Simulation summary

According to HSE06+D3, rutile MgF₂ has a computed least direct gap of 9.56 eV. In the lab, it shows a band gap of 12.4 eV (reflectance).

At the PBE0 level, Ca2Ge (space group Pnma) (on the r2SCAN structure) shows a computed band gap of 1.32 eV.

At the r2SCAN, corrected for spin-orbit coupling level, Re₂P (space group Pnma) shows an energy of formation of -0.27 eV/atom.

According to LAK, calcite-type VBO₃ (space group R3̄c) has a net moment of 0.40 μB/atom. Experiment gives VBO3 (R-3c) a saturation moment per atom of 0.362 μB (single crystal, static magnetisation).

At the r2SCAN+rVV10 level, CuFeS₂ (space group I4̄2d) shows an energy of formation of -0.53 eV/atom. As measured, it has a formation enthalpy of -0.505 eV/atom (chalcopyrite, 298 K).

At the GGA-PBEsol level, SrB₄O₇ (space group Pmn2₁) shows an energy of formation of -2.72 eV/atom. When SrB4O7 (Pmn21) is measured, the formation enthalpy is -3332.6 kJ/mol (orthorhombic, 298 K).

According to r2SCAN-L, alpha-GaF₃ has a lattice constant a of 4.967 Å and a lattice constant c of 13.158 Å. When it is measured, a = 5, c = 12.97 Å (VF3 type).

According to r2SCAN0, ScSI (space group Pmmn) has a computed band gap of 3.75 eV.

At the revPBE+D3 level, Mg2Si (space group Fm-3m) (remark: of the electrons alone, at long wavelengths) shows a refractive index of 3.78 and a birefringence of 0.000. In experiments on it, the refractive index is 3.65.

According to QSGW, AgBiP2Se6 (space group R-3) (on the r2SCAN+rVV10 structure) has a computed least direct gap of 2.53 eV. In the lab, it shows a smallest direct gap of 1.67 eV (20 K, micro-thermoreflectance).

At the OFR2 level, chalcopyrite AgGaSe₂ (space group I4̄2d) shows a computed band gap of 0.49 eV. In the lab, it shows a band gap of 1.8 eV (chalcopyrite, 298 K).

According to vdW-DF-cx, RbAg₂SbS₄ (space group P3₂21) has a volume of 26.1 Å³/atom. Experiment gives it a volume of 26.49 Å³/atom (diffraction).

At the PBE+D3 level, rock-salt RbCl shows an isotropic shear modulus of 8.16 GPa, an isotropic Young's modulus of 21.0 GPa, an isotropic Poisson's ratio of 0.286, an elastic constant C11 of 39.7 GPa, an elastic constant C12 of 4.6 GPa and an elastic constant C13 of 4.6 GPa. When it is measured, the shear modulus is 7.75 GPa (rock salt, 298 K, Hill average of single-crystal elastic constants, ultrasonic pulse), the Young's modulus is 21 GPa (cubic, polycrystal, 293 K), the Poisson's ratio is 0.297 (rock salt, 295 K, Hill average from single-crystal stiffnesses, ultrasonic pulse), the C11 is 36.1 GPa (cubic, 298 K) and the C12 is 6.2 GPa (rock salt, single crystal).

At the GGA-PBEsol level, hexagonal Ti₅Si₃ shows a volume of 15.0 Å³/atom. Measurements on it find a volume of 15.57 Å³/atom (diffraction).

At the vdW-DF3-opt2 level, gamma-InSe (space group R3m) shows a lattice constant a of 4.048 Å and a lattice constant c of 24.967 Å. In the lab, InSe (R3m) shows a = 4.005, c = 24.96 Å (rhombohedral, X-ray diffraction).

At the PET-MAD (a learned potential that was trained on r2SCAN), at its own relaxed structure and not DFT's level, orthorhombic PdS₂ shows an energy of formation of -0.34 eV/atom. Experimentally, it has a formation enthalpy of -78.21 kJ/mol, or -0.2702 eV/atom (298 K, experimental value quoted from the compilation of Kubaschewski et al.).

According to HSE06+D3, CrP₄ (space group C2/c) has a volume of 14.9 Å³/atom.

At the r2SCANh level, BaTm₂ZnO₅ (space group Pnma) (remark: 4f levels left out) shows a computed band gap of 4.55 eV.

According to DFT-LDA, Gd-211 (BaGd₂CuO₅) has a spin moment of Gd of 6.76 μB and a spin moment of Cu of 0.49 μB.

At the LAK level, GdRh₂Si₂ (space group I4/mmm) shows an energy of formation of -1.08 eV/atom.

According to optB86b-vdW, L12 Cu₃Au has an isotropic shear modulus of 48.8 GPa, an isotropic Young's modulus of 132 GPa, an isotropic Poisson's ratio of 0.356, an elastic constant C11 of 191 GPa, an elastic constant C12 of 134 GPa and an elastic constant C13 of 134 GPa. As measured, Cu3Au (Pm-3m) has a C11 of 190.7 GPa (fcc, single crystal, ordered) and a C12 of 138.3 GPa (single crystal). As measured, Cu3Au (fcc, Fm-3m) has a Young's modulus of 114.74 GPa (polycrystal).

According to r2SCAN0, rhombohedral TiF₃ has a computed band gap of 3.88 eV.

According to HSEsol, C15 ZrFe₂ has an elastic constant C33 of 235 GPa, an elastic constant C44 of 78.0 GPa and an elastic constant C66 of 78.0 GPa.

At the r2SCAN0 level, Tl₂Cu₂SnS₄ (space group Ibam) shows a volume of 23.1 Å³/atom. In the lab, it shows a volume of 22.58 Å³/atom (175 K, diffraction).